Calculations on ScV<sub>2</sub>N<sub>2</sub> (Immm) with PBEsol (remark: without LO-TO splitting) yield a highest phonon wavenumber at q = 0 (without LO–TO splitting) of 675 cm-1.

Calculations on CdZnTe<sub>2</sub> (P3m1) (using the PbZnTe<sub>2</sub> cell parameters) with HISS+SOC yield a computed bandgap energy of 0.00 eV.

Calculations on BaPtGaSn<sub>2</sub> (I4mm) with r2SCAN+SOC yield a D(E) averaged from about 0.2 eV below to about 0.2 eV above E<sub>F</sub> of 0.331 states/eV per atom.

Calculations on beta-barium fluorozirconate (+3% (001) biaxial strain, out-of-plane dimension fixed) with TPSS yield a computed bandgap energy of 6.69 eV.

With GW (G0W0@PBEsol), we obtain for Ca<sub>3</sub>Ga<sub>2</sub>O<sub>6</sub> (I4/mmm) (pressure: 9 GPa) a computed minimum direct band gap of 4.627 eV.

With r2SCAN+D3(BJ), we obtain for MgPb2I6 (C2/m) (+3% uniaxial strain along [010]) a mean atomic volume of 41.1 Å^3/atom.

With WC, we obtain for Rb2SiF2Cl4 (C2/m) an effective mass of electrons of 0.61 mₑ.

With HSE06, we obtain for Pb2Ge2PAs3 (C2) (remark: doubtful) a computed bandgap energy of 0.29 eV.

Calculations on YTiRuAg (P4mm) with r2SCAN+SOC yield an enthalpy of formation of -0.35 eV per atom.

With MACE-MPA-0 (machine-learned potential), we obtain for NbVF<sub>6</sub> (I4/mmm) (+3% equibiaxial strain in (001)) a highest Γ-point phonon frequency of the simulation cell of 516.9 cm-1, an energy relative to the unstrained structure of 18.27 meV atom⁻¹ and a mean in-plane stress σ<sub>∥</sub> (positive = tensile) of 5.113 GPa.

Calculations on BaIr<sub>2</sub>As<sub>2</sub> (I4/mmm) with MS2 yield an enthalpy of formation of -0.66 eV per atom.

Calculations on Cs<sub>3</sub>H<sub>2</sub>F (Immm) with DD-RSH-CAM+SOC yield a computed minimum direct band gap of 5.470 eV.

With EAM (force field), we obtain for CoNi<sub>5</sub> (Cmmm) (using the CoCu<sub>5</sub> cell parameters) (remark: without LO-TO splitting) a highest phonon wavenumber at q = 0 (without LO–TO splitting) of 278 cm-1.

With SCAN, we obtain for MgZnSe<sub>2</sub> (P3m1) (under uniaxial strain of -3% in the [0001] direction, other dimensions fixed) a computed bandgap energy of 2.17 eV.

With PBEsol, we obtain for PtCd<sub>2</sub>In (P4/mmm) a bulk modulus K of 109 GPa.

Calculations on KScSTe (R3m) with PBEsol (remark: doubtful) yield a static dielectric constant of 16.6.

Calculations on Li<sub>2</sub>RbPSe<sub>3</sub>S (Cm) with r2SCAN yield a calculated density of 3.296 g/cm3, a mean NN distance of 2.398 Å, a lattice parameter a of 8.576 Å, a unit-cell parameter b of 9.758 Å, a lattice parameter c of 6.348 Å and a conventional-cell β of 130.8 deg.

With PBEsol, we obtain for PdSnF6 (R-3m) (remark: without LO-TO splitting) a highest phonon wavenumber at q = 0 (without LO–TO splitting) of 560 cm-1.

Calculations on Zr<sub>2</sub>RuZn (P4/mmm) with r2SCAN yield a mean atomic volume of 17.9 Å^3/atom.

Calculations on YAlSbAsO<sub>8</sub> (I-4m2) with r2SCAN yield an enthalpy of formation of -2.15 eV per atom.

With GAM, we obtain for MgZrNi<sub>2</sub> (P4/mmm) a D(E) averaged from about 0.2 eV below to about 0.2 eV above E<sub>F</sub> of 0.790 states/eV per atom, a mean Fermi speed of 4.009 10⁵ m/s, a G<sub>VRH</sub> of 46.99 GPa, a polycrystalline Young's modulus (Hill) of 120.8 GPa, an elastic stiffness coefficient c<sub>11</sub> of 134.7 GPa and an elastic stiffness coefficient c<sub>12</sub> of 77.95 GPa.

With rVV10, we obtain for InGa<sub>3</sub>Sb<sub>4</sub>Se<sub>4</sub> (Cm) a mean atomic volume of 31.4 Å^3/atom.

Calculations on S1 Se1 Te2 Zn4 (No. 121) with vdW-DF3-opt1 yield a directional harmonic mean hole mass ⟨1/m<sub>h</sub>*⟩⁻¹ of 0.201 mₑ.

In experiments on AlZr (Cmcm), the formation enthalpy is -106 kJ/mol (Knudsen effusion). With r2SCAN, we obtain for AlZr (P4/nmm) an enthalpy of formation of -0.25 eV per atom.

With rVV10, we obtain for Ga<sub>2</sub>SnI<sub>6</sub> (R3) an effective mass of electrons of 0.41 mₑ.

Calculations on Zr<sub>2</sub>ZnSi (P4/mmm) with PBEsol yield a computed bandgap energy of 0.00 eV.

With PBEsol, we obtain for HfTaNbC3 (Imm2) (-0.5% uniaxial strain along [100]) a D(E) averaged from about 0.2 eV below to about 0.2 eV above E<sub>F</sub> of 0.295 states/eV per atom, an energy relative to the unstrained structure of 0.452 meV atom⁻¹ and a uniaxial stress (tension positive) of -2.543 GPa.

Calculations on ZrTiV4Mo6 (C2/m) with PBEsol (remark: without LO-TO splitting) yield a highest phonon wavenumber at q = 0 (without LO–TO splitting) of 295 cm-1.

Experimentally, unstrained Si (Fd-3m) has a volume of 20.02 Å³/atom (diffraction). With WC, we obtain for hexagonal diamond Si (P63/mmc) (-0.5% uniaxial strain along [0001]) a mean atomic volume of 20.2 Å^3/atom.

Calculations on HgCdZn<sub>2</sub>Te<sub>4</sub> (P-4m2) with r2SCAN yield a calculated density of 6.223 g/cm3, a mean NN distance of 2.707 Å, a lattice parameter a of 4.472 Å, a lattice parameter c of 12.73 Å and an average distance from the Hg site to its 4 nearest neighbors of 2.827 Å.

Calculations on fluorite-type cobalt disilicide (+4.5% [110]/[001] shear strain) with HSE06 yield a wavenumber of the lowest-lying optical phonon at the Brillouin zone centre (negative if imaginary) of 325.9 cm-1.

With r2SCAN+rVV10, we obtain for CaPb<sub>3</sub>Te<sub>2</sub>Br<sub>4</sub> (Pm) an enthalpy of formation of -1.26 eV per atom.